Calculated properties

## HCl [I4mm], at 3 GPa
LDA results
volume: 13.7 Å3/atom
measured: HCl (Cmc21) at ambient pressure: volume = 19.77 Å³/atom (diffraction)

## GaBSb2 [P3m1]
LDA results
volume: 22.4 Å3/atom

## tiemannite (HgSe), +0.75% biaxial strain in the (001) plane
Stillinger-Weber (force field) results
volume: 28.3 Å3/atom
measured: unstrained HgSe (F-43m): volume = 28.15 Å³/atom (diffraction)

## fluorite-type NiSi2, +2% uniaxial strain along [111]
SCAN results
volume: 13.1 Å3/atom
measured: unstrained NiSi2 (Fm-3m): volume = 13.17 Å³/atom (diffraction)

## cubic perovskite YAlO3
PBE results
volume: 10.2 Å3/atom
measured: YAlO3 (P63/mmc): volume = 12.34 Å³/atom (diffraction)

## CrCoCl4 [Cmmm], at 2 GPa
PET-OMat-S (machine-learned potential) results
volume: 19.3 Å3/atom

## AgCu2In [F-43m]
r2SCAN results
volume: 15.5 Å3/atom

## Hf3VS8 [P2/m], -1% uniaxial strain along [010]
PBE+D3(BJ) results
volume: 20.2 Å3/atom

## Sc2YN3 [P-3m1]
SevenNet-l3i5 (machine-learned potential) results
volume: 12.6 Å3/atom

## ordered Nb0.25Ta0.75Si [Pmm2]
PET-OMAD-S (machine-learned potential) results
volume: 15.6 Å3/atom

## MoTiSe4 [P-6m2]
PBE+D3(BJ) results
volume: 20.3 Å3/atom

## hexagonal La2O3 [P-3m1]
PBE results
volume: 16.6 Å3/atom
measured: La2O3 (Ia-3): volume = 18.62 Å³/atom (diffraction)

## BaTiO3 [P6_3/mmc]
PBEsol results
volume: 14.4 Å3/atom
measured: BaTiO3 (R3m): volume = 12.84 Å³/atom (diffraction)

## Ge2SbGaTe5 [P3m1]
LDA results
volume: 26.4 Å3/atom

## B2 MgAu [Pm-3m], +3% biaxial strain in the (111) plane
PET-OMat-S (machine-learned potential) results
volume: 18.8 Å3/atom
measured: unstrained MgAu (Pm-3m): volume = 17.48 Å³/atom (diffraction)

## ordered InP0.8As0.2 [R3m], +3% biaxial strain in the (0001) plane
PBE+D3 results
volume: 27.9 Å3/atom